First-principles data

monoclinic BiCdO2I [Cc, no. 9] by r2SCAN+rVV10 → calculated direct gap E_g^dir 2.45 eV [measured: BiCdO2I (alloy, I4/mmm): band gap 2.52 eV (nanostructure, optical absorption edge)]
rhombohedral AgCrSe2 [R3m, no. 160] by r²SCAN → calculated direct gap E_g^dir 1.32 eV [measured: AgCrSe2 (R3m): smallest direct gap 0.84 eV (film, 100 nm, optical absorption edge)]
cubic Cs2AgBiF6 [Fm-3m, no. 225] by r2SCAN+rVV10 → calculated direct gap E_g^dir 3.89 eV
monoclinic LiCu3S2 [C2/m, no. 12], non-spin-polarized by r2SCAN+rVV10 → calculated direct gap E_g^dir 1.22 eV
monoclinic BaZn2In2N4 [C2/m, no. 12] by HSE → calculated direct gap E_g^dir 1.24 eV
tetragonal Mg2SnTe4 [I-4, no. 82] by GGA-PBE → calculated direct gap E_g^dir 0.87 eV
hexagonal CsRuO3 [P63/mmc, no. 194] by HSE → calculated direct gap E_g^dir 2.66 eV, theoretical density 5.02 g cm⁻³
CuHgSeI [P212121] by HSE06+D3 → calculated direct gap E_g^dir 1.75 eV, theoretical density 7.38 g cm⁻³, decomposition energy (negative if stable) 1 meV atom⁻¹
cubic KSbO3 [Fd-3m, no. 227] by HSE → calculated direct gap E_g^dir 3.52 eV
rock-salt ZnS [Fm-3m] by HSE → calculated direct gap E_g^dir 3.41 eV, theoretical density 4.94 g cm⁻³ [measured: ZnS (sphalerite, F-43m): band gap 3.6 eV (at Γ); ZnS (wurtzite, P63mc): density 4 g/cm³ (specific gravity)]
tetragonal Li3SbS4 [I-42m, no. 121] by r²SCAN → calculated direct gap E_g^dir 2.68 eV
orthorhombic Cs2BaSrBi2 [Pmn21, no. 31] by HSE → calculated direct gap E_g^dir 1.39 eV
triclinic KTaSiS5 [P-1, no. 2] by HSE → calculated direct gap E_g^dir 1.64 eV
triclinic Na5LiSi2O7 [P1, no. 1] by HSE → calculated direct gap E_g^dir 5.44 eV
orthorhombic BiF3 [Cmcm, no. 63] by HSE → calculated direct gap E_g^dir 6.88 eV
orthorhombic TiO2 [Pnma, no. 62] by r2SCANh → calculated direct gap E_g^dir 4.71 eV, theoretical density 2.72 g cm⁻³, decomposition energy (negative if stable) 69 meV atom⁻¹ [measured: TiO2 (anatase, I41/amd): smallest direct gap 3.5 eV; TiO2 (rutile, P42/mnm): density 4.25 g/cm³ (synthetic)]
monoclinic HgSO4 [C2, no. 5] by r2SCANh → calculated direct gap E_g^dir 4.07 eV, theoretical density 5.44 g cm⁻³, decomposition energy (negative if stable) 45 meV atom⁻¹ [measured: HgSO4 (Pmn21): density 6.47 g/cm³]
rhombohedral CaAl2O(BO3)2 [R-3c, no. 167] by r²SCAN → calculated direct gap E_g^dir 5.46 eV
orthorhombic ordered Cs0.75Li0.25Pb [Cmcm, no. 63] by r²SCAN → calculated direct gap E_g^dir 0.88 eV
CuTeSBr [P21/c] by HSE → calculated direct gap E_g^dir 2.14 eV, calculated SOC-corrected band gap 1.97 eV
Ru2ZrSn [Fm-3m] by HSE → calculated direct gap E_g^dir 0.53 eV
tetragonal Rb2PdCl4 [P4/mmm, no. 123] by HSEsol → calculated direct gap E_g^dir 3.34 eV, theoretical density 3.11 g cm⁻³, decomposition energy (negative if stable) -54 meV atom⁻¹
rhombohedral Ba2AsI [R-3m, no. 166] by HSE → calculated direct gap E_g^dir 1.91 eV, theoretical density 4.68 g cm⁻³
NaMgAgC4 [R3m] by r²SCAN → calculated direct gap E_g^dir 2.97 eV